Calculated properties

[r²SCAN] CuPO4 (C2/c, no. 15): r2SCAN-calculated ε_inf = 5.54
[r²SCAN] AgGaSnS4 (I-4): r2SCAN-calculated ε_inf = 6.05
[r²SCAN] RhAlF6 (R-3, no. 148): r2SCAN-calculated ε_inf = 2.69
[r²SCAN] stishovite (silica): r2SCAN-calculated ε_inf = 3.26 [expt.: SiO2 (amorphous): electronic permittivity = 2.15 (high-frequency dielectric constant)]
[r²SCAN] lithium gallate (I4_1/amd, no. 141): r2SCAN-calculated ε_inf = 3.68 [expt.: LiGaO2 (Pna21): electronic permittivity = 3.05 (along a)]
[r²SCAN] scandium oxyhydroxide (Cmc2_1, no. 36): r2SCAN-calculated ε_inf = 3.48
[r²SCAN] Mg2AlO2(BO3) (P2/m): r2SCAN-calculated ε_inf = 2.91
[r²SCAN] Cd2MgI6 (P-31m, no. 162): r2SCAN-calculated ε_inf = 4.56
[r²SCAN] SnTl2O3 (C2/m, no. 12): r2SCAN-calculated ε_inf = 6.41
[r²SCAN] CsLi2O3H3 (P2_1/m, no. 11): r2SCAN-calculated ε_inf = 2.55
[r²SCAN] indium antimonate (Cmmm, no. 65): r2SCAN-calculated ε_inf = 4.14
[r²SCAN] Tl2C2O5 (C2/c): r2SCAN-calculated ε_inf = 3.62